Simulation summary

At the r²SCAN level, MoPtAgAl [F-43m] shows a DOS near E$_F$ (about ±0.2 eV) of 0.692 states/eV per atom, a mean magnitude of the group velocity on the Fermi surface of 2.882 10⁵ m/s, a spin polarisation near the Fermi level of 66.84 % and a highest spin magnetic moment among all atomic sites of 1.293 Bohr magnetons.
At the GGA-PBEsol level, tetragonal Ga$_4$MoVZr [I$\bar{4}$m2] shows a DOS near E$_F$ (about ±0.2 eV) of 0.557 states/eV per atom.
According to r²SCAN, TiSnS2Se2 [C2/m] has a DOS near E$_F$ (about ±0.2 eV) of 0.182 states/eV per atom.
At the r²SCAN level, tetragonal AgPdV$_2$ [P4/mmm] shows a DOS near E$_F$ (about ±0.2 eV) of 0.941 states/eV per atom, a mean magnitude of the group velocity on the Fermi surface of 3.029 10⁵ m/s, a modulus of rigidity (Hill average) of 76.27 GPa, a polycrystalline Young's modulus (Hill) of 201.2 GPa, a C11 of 238.8 GPa and a C12 of 193.8 GPa.
According to DFT-LDA, orthorhombic ordered Sn$_{0.6}$Si$_{0.1}$Ge$_{0.3}$ [Imm2] (at 0.5 gigapascals) has a DOS near E$_F$ (about ±0.2 eV) of 0.112 states/eV per atom.
At the HSE03 level, trigonal WTa$_2$S$_2$Se$_4$ [P3m1] shows a DOS near E$_F$ (about ±0.2 eV) of 0.405 states/eV per atom.
At the GGA-PBEsol level, trigonal SnGe$_2$STe$_2$ [P$\bar{3}$m1] (at 1 gigapascals) (remark: doubtful) shows a DOS near E$_F$ (about ±0.2 eV) of 0.039 states/eV per atom.
According to r²SCAN, cubic InPd [Pm$\bar{3}$m] has a DOS near E$_F$ (about ±0.2 eV) of 0.314 states/eV per atom and a mean magnitude of the group velocity on the Fermi surface of 11.03 10⁵ m/s.
At the r2SCAN+rVV10 level, monoclinic ordered TiS$_{0.5}$Te$_{1.5}$ [Pm] shows a DOS near E$_F$ (about ±0.2 eV) of 0.340 states/eV per atom.
According to optB86b-vdW, monoclinic AlGa$_3$Au$_2$Ca$_2$ [Cm] has a DOS near E$_F$ (about ±0.2 eV) of 0.309 states/eV per atom.
According to DFT-LDA, monoclinic Au$_3$Pd$_2$La$_2$ [C2/m] has a DOS near E$_F$ (about ±0.2 eV) of 0.449 states/eV per atom.
At the r²SCAN level, rhombohedral TaCoNi$_2$O$_6$ [R3] (remark: doubtful: the run may have ended in a false, metastable or unconverged electronic or spin state) shows a DOS near E$_F$ (about ±0.2 eV) of 0.416 states/eV per atom and a spin polarisation near the Fermi level of -96.65 %.
At the GGA-PBEsol level, orthorhombic CuNa$_2$SbS$_4$ [Amm2] (-3% (001) biaxial strain) (remark: doubtful) shows a DOS near E$_F$ (about ±0.2 eV) of 0.644 states/eV per atom and a total energy per atom referenced to zero strain of 5.442 meV per atom.
At the mBEEF level, Ba4PtSeI2 [P2/m] (on the lattice of Ba4PtSI2) shows a DOS near E$_F$ (about ±0.2 eV) of 0.616 states/eV per atom.
According to DFT-LDA, L12 Fe3Al [Pm-3m] has a DOS near E$_F$ (about ±0.2 eV) of 0.989 states/eV per atom, a mean magnitude of the group velocity on the Fermi surface of 2.527 10⁵ m/s, a spin polarisation near the Fermi level of -3.86 % and a highest spin magnetic moment among all atomic sites of 1.989 Bohr magnetons. In the lab, Fe3Al (D03, Fm-3m) shows an ordered moment of 2.14 μB (for Fe, the other Fe site, not Fe1).
At the r²SCAN level, EuAuP [I-4m2] shows a DOS near E$_F$ (about ±0.2 eV) of 1.117 states/eV per atom, a spin polarisation near the Fermi level of 90.73 %, a modulus of rigidity (Hill average) of 35.28 GPa, a polycrystalline Young's modulus (Hill) of 92.12 GPa, a C11 of 129.9 GPa and a C12 of 39.92 GPa.
According to HSE06+D3(BJ), Ta2CSeTe [P3m1] has a DOS near E$_F$ (about ±0.2 eV) of 0.164 states/eV per atom.
According to GAM, trigonal CrTaTi$_4$C$_4$ [P3m1] has a DOS near E$_F$ (about ±0.2 eV) of 0.518 states/eV per atom and a spin polarisation near the Fermi level of -14.82 %.
At the HSE level, hexagonal Cu$_3$Co$_2$Zr$_3$ [P$\bar{6}$2m] (uniaxial [0001] strain of -2.25%) shows a DOS near E$_F$ (about ±0.2 eV) of 0.489 states/eV per atom.
At the DFT-LDA level, orthorhombic CuZn$_7$ [Fmmm] shows a DOS near E$_F$ (about ±0.2 eV) of 0.303 states/eV per atom.
At the GGA-PBEsol level, L12 Fe$_3$Ge (uniaxial [001] strain of -1%) shows a DOS near E$_F$ (about ±0.2 eV) of 0.772 states/eV per atom, a mean magnitude of the group velocity on the Fermi surface of 2.373 10⁵ m/s, a spin polarisation near the Fermi level of -65.43 %, a highest spin magnetic moment among all atomic sites of 2.143 Bohr magnetons, a spin-orbit-induced magnetic anisotropy energy (positive for an easy axis) of -0.021 meV per atom and a MAE density (easy axis if positive) of -0.297 MJ/m³. When unstrained Fe3Ge (Pm-3m) is measured, the ordered moment is 2.2 μB (for Fe, by magnetisation measurements).
According to r²SCAN, rhombohedral CuIrSr$_2$ [R3m] has a DOS near E$_F$ (about ±0.2 eV) of 0.563 states/eV per atom and a mean magnitude of the group velocity on the Fermi surface of 2.579 10⁵ m/s.
According to GGA-PBEsol, tetragonal Sn$_2$IrRhBa [I$\bar{4}$m2] (+1.2% (100) biaxial strain) has a DOS near E$_F$ (about ±0.2 eV) of 0.406 states/eV per atom, a total energy per atom referenced to zero strain of 2.415 meV per atom and a direction-averaged in-plane stress σ$_{ip}$ (positive for tension) of 1.343 GPa.
According to r2SCAN+SOC, LaZnGa [Imm2] has a DOS near E$_F$ (about ±0.2 eV) of 0.479 states/eV per atom.